{"formula": "Au2 N3 P1 Rb2 Ti2", "sg": "No. 42", "xc": "vdW-DF-cx", "computed band-gap energy [eV]": 0.9}
{"formula": "Ge3 Sn1", "sg": "No. 12", "case": "+3% shear strain between [001] and [010]", "xc": "PBEsol", "mean nearest-neighbor separation [angstrom]": 2.506, "minimum first-shell coordination distance d_min of Ge [angstrom]": 2.441, "largest Ge–ligand distance in the first coordination shell [angstrom]": 2.623}
{"formula": "Ag1 Ga2", "sg": "No. 166", "xc": "revPBE", "density of states within about 0.2 eV of the Fermi energy [states/eV per atom]": 0.333, "avg. Fermi velocity vF [10⁵ m/s]": 11.16}
{"formula": "I6 K3 Lu1", "sg": "No. 225", "xc": "PET-OMat-S (machine-learned potential)", "lowest zone-centre optic mode frequency (negative when imaginary) [cm⁻¹]": -47.87}
{"formula": "Ge1 Mn1 Ni1 Pd1", "sg": "No. 216", "xc": "revTPSS", "magnetic moment per atom [Bohr magnetons per atom]": 1.0}
{"formula": "karelianite (V2O3)", "case": "-1.2% uniaxial strain along [0001]", "xc": "r2SCAN+rVV10", "magnetic moment per atom [Bohr magnetons per atom]": 0.8}
{"formula": "Cr2 Na5 Ni4 O12", "sg": "No. 2", "xc": "r²SCAN", "highest spin magnetic moment among all atomic sites [μB]": 2.340}
{"formula": "Rb1 S1 Se1 Ti1", "sg": "No. 25", "xc": "PBE", "computed band-gap energy [eV]": 0.0}
{"formula": "Ba2 O6 Sn1 Ti1", "sg": "No. 123", "xc": "HSE06", "computed direct gap Eg,dir [eV]": 4.004}
{"formula": "VHf2NbC4", "sg": "Pmmm", "case": "-3% biaxial strain in the (001) plane", "xc": "r²SCAN", "unit cell dimension a [angstrom]": 3.086, "b-axis length [angstrom]": 4.345, "unit-cell edge length c [angstrom]": 6.461, "density [g/cm³]": 10.52, "mean nearest-neighbor separation [angstrom]": 2.172, "minimum first-shell coordination distance d_min of V [angstrom]": 2.172}
{"formula": "face-centered cubic Rh", "xc": "PBE", "density of states within about 0.2 eV of the Fermi energy [states/eV per atom]": 1.264, "avg. Fermi velocity vF [10⁵ m/s]": 6.238, "arithmetic mean of the Voigt and Reuss shear moduli [GPa]": 155.9, "Hill-averaged Young's modulus [GPa]": 389.6, "elastic constant C11 [GPa]": 416.6, "elastic constant C12 [GPa]": 180.6, "measured": "shear modulus = 150 GPa (298 K), Young's modulus = 379.06 GPa (fcc), C11 = 412.6 GPa (single crystal, 300 K), C12 = 194 GPa (fcc, 300 K)"}
{"formula": "Fe4 Ge1 Si3", "sg": "No. 146", "case": "+1% biaxial strain in the (0001) plane", "xc": "PBEsol", "unit cell dimension a [angstrom]": 6.340, "unit-cell edge length c [angstrom]": 7.709, "density [g/cm³]": 7.059, "mean nearest-neighbor separation [angstrom]": 2.290, "minimum first-shell coordination distance d_min of Ge [angstrom]": 2.302, "largest Ge–ligand distance in the first coordination shell [angstrom]": 2.795}